## Sn2Na (Fmmm), (100) facet, 4.7-Å-thick slab
PBE results
E_vac − E_F: 3.63 eV

## Fe2Cr (Fmmm), (001) facet, 5.9-Å-thick slab
PBEsol results
remark: not the ground state
average nearest-neighbor distance: 2.384 Å
separation of the film's two opposite outermost atomic planes: 3.834 Å
shortest interatomic distance: 2.384 Å

## ZnO (F-43m), (110) facet, 4.9-Å-thick slab
PBE results
VBM depth below vacuum: 5.89 eV
observed: ZnO (P63mc): ionisation energy = 7.3 eV (n-type, depends on adsorbed gases)

## Al4Ga4N5P3 (Pm), C_N (site 3 of 5), dopant: C, 20%
revPBE results
calculated HOMO-LUMO gap: 0.000 eV

## rock-salt PbTe, Pb_Te[0], in the tellurium-rich limit, using a cell of 32 atoms
r2SCAN results
remark: doubtful
ΔE_f: 3.41 eV

## ZnGeN2 (R3m), (11-20) surface, 9.7 Å film
PET-OMat-S+D3(BJ) (machine-learned potential) results
surface energy per unit area: 1.50 J/m2

## Cd4Se3S (P-43m)
PET-OMat-S (machine-learned potential) results
max. Γ phonon freq. (computed cell): 236.8 cm⁻¹
CdS–CdSe mixing energy (F-43m endmembers as reference): 4.038 meV atom⁻¹

## AlCo (R-3m)
PBE results
Drude ħω_p (rms average over x, y and z): 3.999 eV
basal-plane Drude plasma energy ħω_p: 4.013 eV
ħω_p,c: 3.970 eV
directionally averaged resistivity–mean free path product: 17.05 10⁻¹⁶ Ω m²
basal-plane resistivity scaling figure of merit (ρ_0λ): 17.04 10⁻¹⁶ Ω m²
c-axis resistivity scaling figure of merit (ρ_0λ): 17.07 10⁻¹⁶ Ω m²

## Ga3In3S2Se4 (Cm), two-dimensional (2D) nanosheet, thickness of 2 layers
PBE+D3(BJ) results
cleavage energy: 0.31 J/m2

## KNa2SbS4 (I-42m), (001) surface, 7.8 Å film
PBEsol results
VBM depth below vacuum: 6.22 eV

## Heusler InCu2Sc, (110) facet, 8.9-Å-thick slab
PBE results
remark: doubtful: it includes the strain energy of another functional's geometry
surface energy per unit area: 1.26 J/m2

## InKTe2 (I4/mcm)
PBEsol results
m_e*: 0.26 m0

## WGeSi (I4mm), (110) surface, 11.6 Å film
PBE results
density of states at the Fermi level: 0.698 states/eV per atom

## orthorhombic MgSiN2, (010) facet, 13.0-Å-thick slab
PBE results
EA: 2.52 eV

## TiGeSi2N4O2 (P1)
PBEsol results
calculated band gap: 2.55 eV

## CdI2-type SnSe2, two-dimensional (2D) nanosheet, thickness of 2 layers
LDA results
VBM depth below vacuum: 6.13 eV

## RhCo (P63/mmc)
PBEsol results
N(E) within ~0.2 eV of E_F: 1.411 states/eV per atom
mean magnitude of the group velocity on the Fermi surface: 2.980 10⁵ m/s
spin polarization ratio near the Fermi energy: -24.67 %
largest atomic spin magnetic moment: 1.802 μB

## CdZnS2 (P-4m2)
PBE results
mean atomic volume: 23.0 Å³/atom

## CuPt-ordered In2PAs (R3m), (11-20) surface, 6.3 Å film
PBEsol results
average nearest-neighbor distance: 2.558 Å
separation of the film's two opposite outermost atomic planes: 4.835 Å
shortest interatomic distance: 2.514 Å

## TiMo3S8 (P-6m2), neutral Mo-on-S antisite (site 2 of 4), 36-atom cell, from the pure elements
PET-MAD-S 1.6 (machine-learned potential) results
remark: doubtful: it includes the strain energy of another functional's geometry
ΔE_f: 3.83 eV

## tetragonal YOF (P4/nmm), (100) facet, 5.7-Å-thick slab
LDA results
remark: doubtful: it includes the strain energy of another functional's geometry
surface energy per unit area: 1.34 J/m2

## CoFe3 (Pmma), (100) facet, 4.0-Å-thick slab
MEAM (force field) results
surface energy per unit area: 2.32 J/m2

## LiOH, V_O[0] in a sheet, 24 atoms per supercell
PBE results
remark: doubtful
EA: 1.59 eV

## Al6As5P (Cm), (010) surface, 12.1 Å film
PBE results
average nearest-neighbor distance: 2.429 Å
separation of the film's two opposite outermost atomic planes: 10.55 Å
shortest interatomic distance: 2.364 Å

## Ga3Te2Se (C2/m), Fe_Ga (next to 1 Ga, 2 Se and 1 Te), 1 out of 18
PBE results
remark: doubtful: the moment doesn't fit the electron count, so bands are partly filled on this k-mesh
M_tot per cell: 3.624 μB
largest atomic spin magnetic moment: 3.135 μB

## Cu2Au3Pd2Si3 (P2/m)
RPBE results
mean atomic volume: 16.4 Å³/atom

## HfN (P63/mmc)
PET-MAD-S 1.6 (machine-learned potential) results
mean atomic volume: 11.5 Å³/atom
observed: HfN (Fm-3m): volume = 11.53 Å³/atom (diffraction)

## NiBaS2 (P4/nmm), (100) facet, 10.8-Å-thick slab
r2SCAN results
remark: doubtful: it includes the strain energy of another functional's geometry
surface energy per unit area: 0.70 J/m2

## CrPS4 (C2/m), two-dimensional (2D) nanosheet, thickness of 2 layers
rev-vdW-DF2 results
calculated band gap: 0.58 eV
observed: bulk CrPS4 (C2/m): optical gap = 1.4 eV (optical absorption edge)

## ZrSi2 (Cmcm)
PBE results
N(E) within ~0.2 eV of E_F: 0.220 states/eV per atom

## CrB4 (Immm)
PBEsol results
formation energy from the elements: -0.35 eV atom⁻¹

## SnZrS2Se2 (P2/m), As_Se, 1 out of 8
PET-OMat-S (machine-learned potential) results
remark: doubtful: it includes the strain energy of another functional's geometry
energy of substitution: 1.64 eV